Benchmark for K3UO2F5 (I41/a)

Density. Calculations give 4.26 g/cm³ with r2SCAN. Measurements give 4.263 g/cm³ (tetragonal, single crystal, given as specific gravity).

Volume. Calculations give 17.09 Å³/atom with r2SCAN. Measurements give 17.32 Å³/atom (diffraction).